DFT results

compound  space group  method  calculated energy band gap [eV]  lab value
BaPbZr2O6  Pmm2  HSE06@PBE  4.95  -
In3GaP4  P-43m  GW (G0W0 from PBEsol)  1.35  In0.75Ga0.25P (P63mc): band gap 1.6 eV (nanostructure, 10 K, photoluminescence assigned to band-to-band emission)